Simulation summary

K2PbSeTe (space group P2_1/m); DFT (PBEsol); static dielectric constant ε0 10.1
Ga4AlP4As (space group Imm2), +0.8% biaxial strain in the (010) plane; DFT (PBEsol) (remark: doubtful); static dielectric constant ε0 12.8
orthorhombic CaZrO3 (space group Pnma); DFT (r2SCAN); static dielectric constant ε0 37.4 [experiment: static permittivity 30 (orthorhombic perovskite)]
AlVO4 (space group P2/c); DFT (r2SCAN); static dielectric constant ε0 31.8
Mg2BeS3 (space group Cc), sheared by +3% between the [010] and [001] axes; DFT (r2SCAN); static dielectric constant ε0 7.0
K2Y2SeS3 (space group Cm); DFT (r2SCAN); static dielectric constant ε0 11.3
CaZrP2O8 (space group C2/m); DFT (PBEsol); static dielectric constant ε0 16.1
YInF4 (space group C2/c); DFT (PBEsol); static dielectric constant ε0 16.7
Li2PtO3 (space group C2/m), at 5 GPa; r²SCAN+D3(BJ); static dielectric constant ε0 13.5
NaAlAsH (space group P6_3mc); DFT (r2SCAN); static dielectric constant ε0 10.0
NaScTe2 (space group R-3m); DFT (PBEsol) (remark: doubtful); static dielectric constant ε0 19.5
CaSb2TiO6 (space group R3); DFT (r2SCAN); static dielectric constant ε0 13.3